DFT results

Crystal & Symmetry & System & Method & Remark & Highest Γ-point phonon frequency [cm⁻¹] & measured \\
\hline
ordered In$_{0.5}$Ga$_{0.5}$P$_{0.5}$Sb$_{0.5}$ & Pmm2 & - & MACE-MPA-0 (machine-learned potential) & without LO-TO splitting & 295 & - \\
2H-InAs & - & +2% biaxial strain parallel to (0001), zero out-of-plane strain & SevenNet-0 (machine-learned potential) & without LO-TO splitting & 181 & InAs (P63mc): highest zone-centre phonon = 217.2 cm⁻¹ (nanostructure, 78 K, Raman scattering) \\
InBPSb & R3m & - & DFT-r2SCAN & without LO-TO splitting & 678 & - \\
TiO2 & P3121 & - & rigid-ion Morse (force field) & without LO-TO splitting & 952 & TiO2 (rutile, P42/mnm): highest zone-centre phonon = 826 cm⁻¹ (Raman) \\
ordered Mg$_{0.5}$Cd$_{0.5}$Se$_{0.25}$Te$_{0.75}$ & Amm2 & - & PET-MAD-S 1.6 (machine-learned potential) & without LO-TO splitting & 278 & - \\
YAuO2 & P63/mmc & +1.5% biaxial strain in the (0001) plane & DFT-PBE & without LO-TO splitting & 652 & - \\
ordered Ta$_{0.5}$Nb$_{0.5}$N & P$\bar{6}$m2 & (11$\bar{2}$0) biaxial strain, ε = +2% & PET-MAD-S 1.6 (machine-learned potential) & without LO-TO splitting & 614 & - \\
HgCaAs & P6$_{3}$/mmc & - & SevenNet-0 (machine-learned potential) & without LO-TO splitting & 134 & - \\
GaBAsSb & R3m & - & DFT-PBE & without LO-TO splitting & 591 & - \\
ordered Sc$_{0.5}$In$_{0.5}$N & P3m1 & (0001) biaxial strain, ε = +0.75% & DFT-PBEsol & without LO-TO splitting & 553 & - \\
1T-HfS$_{2}$ & - & - & PBE+D3(BJ) & without LO-TO splitting & 331 & highest zone-centre phonon = 337.4 cm⁻¹ (1T, single crystal, 300 K, Raman scattering) \\
MnFeNi6 & P4/mmm & - & MEAM (force field) & without LO-TO splitting & 306 & - \\
Ru$_{6}$W & I4/mmm & - & PET-OMat-S (machine-learned potential) & without LO-TO splitting & 213 & - \\
Y$_{2}$La$_{4}$O$_{9}$ & R3 & (0001) biaxial strain, ε = -0.5% & DFT-PBEsol & without LO-TO splitting & 548 & - \\
SnScSe$_{2}$I & I$\bar{4}$m2 & uniaxially strained by +1% along [001] & DFT-PBE & without LO-TO splitting & 240 & - \\
PdPtS2 & P-3m1 & - & SevenNet-0 (machine-learned potential) & without LO-TO splitting & 255 & - \\
ordered InP$_{0.5}$As$_{0.5}$ & P$\bar{4}$m2 & (001) biaxial strain, ε = +1.2% & GFN1-xTB (tight binding) & without LO-TO splitting & 323 & - \\
ordered ZnS$_{0.5}$Te$_{0.5}$ & P$\bar{4}$m2 & - & PET-OMat-S (machine-learned potential) & without LO-TO splitting & 247 & - \\
zincblende HgSe & - & - & DFT-PBEsol & without LO-TO splitting & 125 & highest zone-centre phonon = 132 cm⁻¹ (far-infrared reflectivity) \\
CoMgO$_{2}$ & P3m1 & - & PET-OMat-S (machine-learned potential) & not the ground state; without LO-TO splitting & 511 & - \\
MoWTaS$_{6}$ & - & 2D form & DFT-PBEsol & without LO-TO splitting & 424 & - \\
LaZr3Si4 & Pm & - & PET-MAD-S 1.6 (machine-learned potential) & without LO-TO splitting & 357 & - \\
TaNb$_{2}$TiC$_{4}$ & P2/m & uniaxially strained by +1.2% along [010] & DFT-r2SCAN & without LO-TO splitting & 715 & - \\
WB4 & Immm & - & DFT-r2SCAN & without LO-TO splitting & 863 & - \\